tetragonal CsRbMnCl<sub>4</sub> (cesium rubidium manganese chloride) (No. 107), FM state by r2SCAN (remark: doubtful) => effective mass of electrons 1.41 mₑ
W2Mo2S3Se5 (P3m1) by PBE+D3(BJ) => cell volume per atom 18.8 Å^3/atom
rhombohedral MgCdSe<sub>2</sub> (magnesium cadmium selenide) (No. 160) by LDA => minimum optical phonon frequency ω<sub>min</sub> at the Γ point (imaginary modes negative) 41.76 1/cm
Te-I, +1.5% [11-20] uniaxial strain by PBE+D3(BJ) (remark: without LO-TO splitting) => highest-frequency Γ mode without LO–TO splitting 126 1/cm; vs expt.: unstrained Te (crystalline tellurium, P3121): highest zone-centre phonon = 142 cm⁻¹ (Raman scattering)
ZrVN2 (P-6m2) by LDA (VWN) => computed electronic band gap 0.00 eV
cubic intermetallic FeAl (No. 221) by MACE-MPA-0 (machine-learned potential) => heat of formation -0.32 eV/atom; vs expt.: formation enthalpy = -12.2 kcal/mol (B2)
tetragonal Sr<sub>2</sub>TiMnO<sub>6</sub> (strontium titanium manganese oxide) (No. 123), lattice fixed to that of Ca<sub>2</sub>TiMnO<sub>6</sub> by LDA => net magnetization 0.30 μ_B/atom
MoSe<sub>2</sub> (molybdenum selenide), sheet by MACE-MPA-0 (machine-learned potential) => minimum optical phonon frequency ω<sub>min</sub> at the Γ point (imaginary modes negative) 149.9 1/cm
Zr6NiTe2 (P-62m) by PBEsol => N(E) within ~0.2 eV of E<sub>F</sub> 0.586 states/eV per atom
AuCu3-type Pt<sub>3</sub>Y by MACE-MPA-0 (machine-learned potential) => cell volume per atom 17.8 Å^3/atom; vs expt.: volume = 16.84 Å³/atom (diffraction)
antiperovskite CFe<sub>3</sub>Ga, FM state by PBE => N(E) within ~0.4 eV of E<sub>F</sub> 0.917 states/eV per atom, degree of spin polarisation around E<sub>F</sub> -38.95 %, largest local spin magnetic moment μ<sub>spin</sub> 1.043 μ_B
monoclinic ZnCrMnO<sub>4</sub> (zinc chromium manganese oxide) (No. 15) by PBE+U => largest local spin magnetic moment μ<sub>spin</sub> 3.870 μ_B
tetragonal ZrWO<sub>5</sub> (zirconium tungsten oxide) (No. 107) by r²SCAN+rVV10 => computed electronic band gap 1.82 eV
trigonal YScGaN<sub>3</sub> (yttrium scandium gallium nitride) (No. 156) by r²SCAN+D3(BJ) => incompressibility 202 GPa
Zr2Cr2WRe (C2/m) by SevenNet-l3i5 (machine-learned potential) => incompressibility 193 GPa
monoclinic AsGa<sub>3</sub>P<sub>2</sub> (No. 9), under biaxial strain of -3% in the (001) plane, other dimensions fixed by PBEsol (remark: doubtful) => effective mass of electrons 0.36 mₑ